TlBeAsS₃ in #64 was studied in r2SCAN+rVV10, where its volume equals 21.6 Å³/atom.
CoCuGa3 in P-3m1 was studied in r²SCAN, where its density equals 7.89 g/cm³, its energy above competing phases equals -17 meV/atom, its cohesive energy equals 3.62 eV/atom and its states at Fermi level equals 0.27 per eV per atom.
AcAl11GeO17N2 in Cmc21 was studied in GGA-PBEsol, where its density equals 4.93 g/cm³.
A (112) slab of AcAlSi in #74 was studied in r²SCAN, where its surface energy equals 0.92 J/m2.
Within r²SCAN, AcTh₃N₅ in #160 is found to have an energy of formation of -1.72 eV/atom.
BaHfN₂ in #129 was studied in r²SCAN, where its net moment equals 0.00 μB/atom.
ordered ZnZr₀.₅Ti₀.₅N₂ in #6 was studied in r²SCAN, where its calculated band gap equals 1.75 eV.
Within r²SCAN, Co₂MnGe in #225 is found to have an energy of formation of -0.27 eV/atom. Experimentally, it has a formation enthalpy of -127 kJ/mol (give or take 0.031, at 298 K, by direct synthesis calorimetry).
A neutral selenium vacancy in sulvanite-type copper tantalum selenide was studied in r²SCAN, where its change of the net moment by a vacancy equals 0.00 μB.
Within r²SCAN, Sc3ZnO in Pm-3m is found to have a volume of 16.4 Å³/atom.
gallium-doped Ge–25% Si alloy grown at 900 °C with a dopant concentration of 10^19.45 cm⁻³ was studied in VASP (PBEsol with hybrid band edges), where its log10 of the holes per cm³ equals 19.45, its acceptor level equals 0.0169 eV and its supersaturation equals -0.567 eV.
ordered Zr₀.₅Ti₀.₅Co in #225 was studied in r²SCAN, where its density equals 7.12 g/cm³, its energy above competing phases equals 40 meV/atom, its cohesive energy equals 5.28 eV/atom and its states at Fermi level equals 0.54 per eV per atom.
aluminium monoxycarbide in #26 was studied in HSE, where its calculated least direct gap equals 3.61 eV, its density equals 3.08 g/cm³ and its energy above competing phases equals 84 meV/atom. Experiment gives Al2CO (wurtzite, P63mc) a density of 3.09 g/cm³ (X-ray density).
Within learned potential, on a structure that it relaxed and DFT didn't, a (201) slab of La₂Pd₂Pb in #127 is found to have an adsorption energy of N by a learned potential, which relaxed the structure of -0.25 eV.
ThIrGe3 in Cmmm was studied in r2SCAN+rVV10, where its calculated band gap equals 0.00 eV.
Within GGA-PBE, the H₃C-Si-O-Si(NH)-H dimer configuration is found to have a strain and crowding energy of 1.14 eV per dimer and an ionisation energy of 4.17 eV.